First-principles data

Crystal	Space group	System	experiment	Method	Remark	Volume per atom [Å³ per atom]
MgScAl6	P4/mmm	+1% biaxial strain in the (001) plane	-	DFT-r2SCAN	-	17.4
tetragonal Pb2TiO4	I4/mmm	under 12 GPa	-	DFT-r2SCAN	-	13.1
monoclinic ZrSn2PtSe8	P2/m	-	-	rev-vdW-DF2	-	25.3
trigonal Hf4SnS7Se3	P3m1	+0.8% axial strain in the [11-20] direction	-	r2SCAN+D3(BJ)	-	23.4
trigonal Cr2PdTe6	P-31m	-	-	rev-vdW-DF2	-	25.2
orthorhombic Cu2BiScSe4	Amm2	-	-	vdW-DF-cx	-	24.4
tetragonal Zr2MnIr2NiAl2	P-4m2	-	-	DFT-r2SCAN	-	15.0
rhombohedral In5B3As5Sb3	R3m	-	-	DFT-r2SCAN	-	25.2
BaSrAu3	Amm2	at 2 GPa	-	DFT-PBEsol	-	26.7
tetragonal iron oxyfluoride	P41212	-	-	DFT-PBEsol	not the ground state; doubtful	10.1
tetragonal Hf3ScAs2	P-4m2	-	-	PET-OMat-S (machine-learned potential)	-	19.2
zinc-blende ZnS	-	-	volume = 19.78 Å³/atom (diffraction)	DFT (LDA)	-	18.5
rhombohedral In4Al3P5As2	R3m	+3% axial strain in the [11-20] direction	-	DFT-PBEsol	-	24.2
monoclinic CrIr2	Cm	-	-	DFT-r2SCAN	-	13.3
W2Mo5	I4/mmm	-	-	HSE12s	-	15.4
tetragonal tantalum hemicarbide	I4/mcm	-	Ta2C (P-3m1): volume = 13.77 Å³/atom (293 K, diffraction)	DFT-HSE06	-	12.9
Zr3Pt4Ge4	Immm	-	-	DFT-r2SCAN	-	17.2
hexagonal bismuth monotelluride	P63/mmc	-	BiTe (P-3m1): volume = 33.94 Å³/atom (diffraction)	DFT-r2SCAN	-	33.3
hexagonal Zr2FeAs2	P63/mmc	-	-	SevenNet-l3i5 (machine-learned potential)	doubtful: it relaxed to a cell whose proportions differ from the given one's by over 8%	17.9
orthorhombic Hf3MoCo2Ge3	Amm2	-	-	DFT-PBEsol	-	15.4
triclinic P4SeO7	P-1	under 6 GPa	-	rev-vdW-DF2	-	12.7
monoclinic Sc6C2N	C2/m	-	-	DFT-r2SCAN	-	17.1
trigonal TiSn2NbS8	P3m1	-	-	HSE06+D3(BJ)	-	19.8
orthorhombic KAsS3	Immm	-	-	MACE-MPA-0 (machine-learned potential)	-	29.3
zinc-blende gallium nitride	F-43m	-1.6% axial strain in the [110] direction	unstrained GaN (P63mc): volume = 11.52 Å³/atom (diffraction)	DFT-r2SCAN	-	11.3
CClF3	Cmc21	at 3 GPa	-	DFT (LDA)	-	12.0
orthorhombic BaZr4O9	Pmmn	-	-	CHGNet 0.3.0 (machine-learned potential)	-	15.9
tetragonal PbTa7O9	P4/mmm	-	-	OFR2	-	12.6
Ge3SSe3Te2	P3m1	-3.6% biaxial strain in the (0001) plane	-	r2SCAN+D3(BJ)	-	23.0
monoclinic C4H2N2O4	P21/c	under 6 GPa	C4H2N2O4 (P21/c) at ambient pressure: volume = 10.12 Å³/atom (293 K, diffraction)	r2SCAN+D3(BJ)-ATM	-	8.3
rhombohedral NbSi7C3Ge5	R3m	-	-	DFT-PBEsol	-	17.0
trigonal PbMg2Cl6	P-31m	-	-	DFT-HSE06	-	25.4